## GeHf5N8 in No. 6
GGA-PBE results
shear modulus (Hill average): 45.08 GPa
Young's modulus (Hill average): 120.3 GPa
Poisson's ratio (Hill average): 0.334
longitudinal speed of sound in a polycrystal: 4.698 km/s
transverse speed of sound in a polycrystal: 2.346 km/s

## Tl2HgTe4 in No. 82
PET-OMAD-S (machine-learned potential) results
shear modulus (Hill average): 12.61 GPa
Young's modulus (Hill average): 32.32 GPa
elastic constant C11: 34.59 GPa
elastic constant C12: 19.84 GPa
elastic constant C13: 19.63 GPa
elastic constant C33: 34.60 GPa

## sapphire (Al2O3)
PET-MAD-S 1.6 (machine-learned potential) results
shear modulus (Hill average): 157.2 GPa
Young's modulus (Hill average): 386.7 GPa
elastic constant C11: 474.0 GPa
elastic constant C12: 150.4 GPa
elastic constant C13: 106.2 GPa
elastic constant C33: 475.2 GPa
measured: shear modulus = 163 GPa (corundum, polycrystal, 298 K), Young's modulus = 390 GPa (α, ceramic), C11 = 497.3 GPa (sapphire, single crystal), C12 = 162 GPa (corundum, 298 K), C13 = 110.9 GPa (sapphire, single crystal, 298 K, resonance), C33 = 498 GPa (corundum, single crystal, 293 K, ultrasonic)

## wurtzite InSb in P63mc
GGA-PBEsol results
remark: doubtful
shear modulus (Hill average): 19.32 GPa
Young's modulus (Hill average): 50.38 GPa
elastic constant C11: 70.09 GPa
elastic constant C12: 34.28 GPa
elastic constant C13: 22.71 GPa
elastic constant C33: 85.50 GPa
measured: InSb (F-43m): shear modulus = 22.1 GPa (isotropic average of measured elastic constants); InSb (zincblende, F-43m): Young's modulus = 61.9 GPa (isotropic polycrystal average)

## K3As in No. 194
DFT-LDA results
shear modulus (Hill average): 9.27 GPa
Young's modulus (Hill average): 23.85 GPa
elastic constant C11: 34.59 GPa
elastic constant C12: 16.33 GPa
elastic constant C13: 6.47 GPa
elastic constant C33: 40.10 GPa

## Pd in Fm-3m
EAM (force field) results
shear modulus (Hill average): 49.37 GPa
Young's modulus (Hill average): 136.6 GPa
elastic constant C11: 232.7 GPa
elastic constant C12: 175.7 GPa
elastic constant C44: 71.28 GPa
measured: shear modulus = 46.15 GPa (cubic, 298 K), Young's modulus = 117 GPa (fcc), C11 = 227 GPa (fcc, 300 K), C12 = 176 GPa (cubic, single crystal), C44 = 71.7 GPa (single crystal, 300 K, adiabatic)

## CaSrNb2O6 in P4/mmm
MACE-MPA-0 (machine-learned potential) results
shear modulus (Hill average): 68.23 GPa
Young's modulus (Hill average): 181.9 GPa
elastic constant C11: 353.9 GPa
elastic constant C12: 97.75 GPa
elastic constant C13: 93.85 GPa
elastic constant C33: 354.7 GPa

## PtCoGe2 in No. 4
MACE-MPA-0 (machine-learned potential) results
remark: doubtful: it relaxed to a cell whose proportions differ from the given one's by over 8%
shear modulus (Hill average): 17.70 GPa
Young's modulus (Hill average): 50.10 GPa
Poisson's ratio (Hill average): 0.416
longitudinal speed of sound in a polycrystal: 3.291 km/s
transverse speed of sound in a polycrystal: 1.251 km/s
elastic Debye temperature: 172.6 K

## NbCr3Li2O8 in No. 166
MACE-MPA-0 (machine-learned potential) results
remark: not the ground state
shear modulus (Hill average): 44.25 GPa
Young's modulus (Hill average): 116.3 GPa
elastic constant C11: 167.8 GPa
elastic constant C12: 75.75 GPa
elastic constant C13: 63.37 GPa
elastic constant C33: 195.6 GPa

## NbTa2MnO8 in No. 44
PET-OMat-S (machine-learned potential) results
remark: not the ground state
shear modulus (Hill average): 75.51 GPa
Young's modulus (Hill average): 199.8 GPa

## layered hexagonal AlN
AM05 results
shear modulus (Hill average): 124.1 GPa
Young's modulus (Hill average): 312.1 GPa
energy relative to the wurtzite structure: 88.55 meV/atom
Poisson's ratio (Hill average): 0.257
longitudinal speed of sound in a polycrystal: 10.44 km/s
measured: AlN (P63mc): shear modulus = 131 GPa (ceramic, average over several tests, plate impact tests), Young's modulus = 320 GPa (ceramic, 170 W/m/K grade substrate), Poisson's ratio = 0.25 (ceramic, hot-pressed), longitudinal speed of sound = 10.72 km/s (typical polycrystalline ceramic, density 3.23 g/cm3)

## SnGe4Si in No. 156
GGA-PBE results
shear modulus (Hill average): 37.86 GPa
Young's modulus (Hill average): 93.08 GPa
elastic constant C11: 110.0 GPa
elastic constant C12: 33.11 GPa
elastic constant C13: 26.56 GPa
elastic constant C33: 123.8 GPa